DFT results

InGa2Al2P5 in R3m by PET-MAD-S 1.6 (machine-learned potential) -> volume 21.4 Å3/atom
orthorhombic Sn2CuAu in Pmma by PET-OMat-S (machine-learned potential) -> lowest optical-branch frequency at the BZ center (negative for an imaginary mode) 31.81 cm-1
trigonal Ga3In5S8 in P3m1 by MACE-MPA-0+D3(BJ) (machine-learned potential) (remark: without LO-TO splitting) -> highest phonon wavenumber at q = 0 (without LO–TO splitting) 317 cm-1
rhombohedral GaInNAs in R3m, ε_[0001] = -2%, uniaxial by PBE -> electronic DOS in a window of about ±0.2 eV centered on the Fermi energy 0.091 states/eV per atom, strain energy 3.548 meV/atom, uniaxial stress (tension positive) -2.963 GPa
cubic Mn2SiO4 in Fd-3m, cell parameters taken from Co2SiO4 by LDA (remark: doubtful) -> electronic DOS in a window of about ±0.4 eV centered on the Fermi energy 0.576 states/eV per atom, spin polarisation near the Fermi level 39.10 %
monoclinic PtSnS4 in P2/m by MACE-MPA-0 (machine-learned potential) (remark: doubtful: it includes the strain energy of another functional's geometry) -> E_form -0.34 eV/atom
B2 AlNi, ε_[110] = +2%, uniaxial by EAM (force field) -> volume 11.5 Å3/atom [measured: unstrained AlNi (Pm-3m): volume 11.96 Å³/atom (diffraction)]
hexagonal Nd2O3, under biaxial strain of +1.5% in the (0001) plane, other dimensions fixed by PBEsol -> average nearest-neighbor distance 2.358 Å, minimum first-shell coordination distance d_min of O 2.289 Å, d_max from O to its first coordination shell 2.636 Å
hexagonal Nb2TaN3 in P-6m2, ε_[11-20] = +1%, uniaxial by MACE-MPA-0 (machine-learned potential) -> volume 11.0 Å3/atom
CaF2 in Fm-3m by LDA -> CBM effective mass 0.54 mₑ
tetragonal Sn3Se2Te in I4/mmm, (100) plane strained biaxially by -1% by PBEsol -> length of lattice vector c 18.00 Å, density 6.419 g/cm3, average nearest-neighbor distance 2.951 Å, minimum first-shell coordination distance d_min of Se 2.924 Å, d_max from Se to its first coordination shell 3.040 Å, relative change in the (100) interplanar spacing 1.026 %
Cu3Ga3Sn2 in P4mm by PBE -> volume 18.1 Å3/atom
cubic YHF in F-43m by PBE -> volume 13.2 Å3/atom
tetragonal Zr3Pb2CaO9 in P4mm by PBEsol -> lattice constant a 4.088 Å, length of lattice vector c 12.81 Å, density 6.761 g/cm3, average nearest-neighbor distance 2.116 Å, minimum first-shell coordination distance d_min of Ca 2.398 Å, d_max from Ca to its first coordination shell 2.398 Å
orthorhombic CoBaSO in Cmcm, (100) plane strained biaxially by -2% by PBE -> volume 18.8 Å3/atom
monoclinic W3NbSe5Te3 in Cm by PBE+D3(BJ) (remark: doubtful) -> electronic DOS in a window of about ±0.4 eV centered on the Fermi energy 0.310 states/eV per atom